Calculated properties

Task: estimate the BEEF-vdW result for the neutral Vac$_{\mathrm{Pt}}$ defect (site 2 of 3) in La$_{2}$ScPt$_{4}$Ga$_{3}$ (P-4m2, No. 115) (30-atom cell, from the pure elements) (remark: doubtful: it includes the strain energy of another functional's geometry).
Answer: E$_{f}$ 1.57 eV

Q: What does HSE06 give for a (100)-oriented LaIr$_{2}$Al$_{2}$ surface (P4/nmm, No. 129) (8.5 Å film) (remark: doubtful: it includes the strain energy of another functional's geometry)?
A: The surface energy is 1.68 J/m².

Q: What does PBEsol give for Zr6PdTe2 (P31m)?
A: The density of electronic states g(E) within roughly 0.4 eV on either side of the Fermi level is 0.727 states/eV per atom.

Task: estimate the r²SCAN result for YRu$_{4}$P$_{2}$ (P4$_{2}$/mnm, No. 136).
Answer: density of electronic states g(E) within roughly 0.4 eV on either side of the Fermi level 0.716 states/eV per atom

Task: estimate the rVV10 result for a two-dimensional structure of ZrSn$_{2}$S$_{6}$ (P-31m, No. 162) (2 layers) (remark: doubtful: the cells may differ in a second way, such as a distortion that only some of them made, so their differences needn't come from the stated change).
Answer: electron affinity (EA) 6.01 eV

Q: What does r²SCAN give for N substituting for O (next to 2 Ta) in Ba3ScTa2O9 (P-3m1) (1 in 18)?
A: The density of electronic states g(E) within roughly 0.4 eV on either side of the Fermi level is 0.155 states/eV per atom.

Q: What does LDA give for BaZnAl$_{3}$ (I-4m2, No. 119)?
A: The density of electronic states g(E) within roughly 0.2 eV on either side of the Fermi level is 0.356 states/eV per atom.

Q: What does PBEsol give for Fe3Ni5 (R3m)?
A: The unit cell dimension a is 2.464 Å, the length of lattice vector c is 48.74 Å, the calculated density is 8.959 g/cm3, the ⟨d$_{NN}$⟩ is 2.459 Å and the shortest interatomic distance is 2.448 Å.

Q: What does r²SCAN+D3(BJ)-ATM give for K$_{4}$BeP$_{2}$ (R-3m, No. 166)?
A: The volume is 31.5 Å^3/atom.
Experimentally, it has a volume of 32.36 Å³/atom (diffraction).

Q: What does HSE06 give for Pb substituting for Nb in NbPt2 (Immm) (1 in 9) (remark: doubtful: it includes the strain energy of another functional's geometry)?
A: The substitution energy E$_{sub}$ is 3.17 eV.

Task: estimate the TASK result for the Be$_{\mathrm{Mg}}$ defect in Mg$_{2}$HgZnSe$_{4}$ (I-42m, No. 121) (1 in 8).
Answer: theoretical largest energy gap near the Fermi level 2.335 eV and theoretical energy separation between the highest filled and lowest empty states 2.335 eV

Task: estimate the PBEsol result for Pd$_{2}$MgAl (P4/mmm, No. 123).
Answer: density of electronic states g(E) within roughly 0.4 eV on either side of the Fermi level 0.368 states/eV per atom